First-principles data

crystal & symmetry & system & method & remark & result & observed \\
\hline
Mn2FeNbO6 & R3, rhombohedral & - & PW91 & not the ground state & mean density of states in a window of roughly ±0.2 eV centred on E_F 0.409 states/eV per atom; spin polarization near the Fermi level -78.46 %; largest atomic spin magnetic moment 3.946 μB & - \\
NaSb & P21/c, monoclinic & -0.8% biaxial strain in the (100) plane & PET-MAD-S 1.6+D3(BJ) (machine-learned potential) & - & atomic volume 28.1 A^3/atom & unstrained NaSb (P21/c): volume = 29.80 Å³/atom (diffraction) \\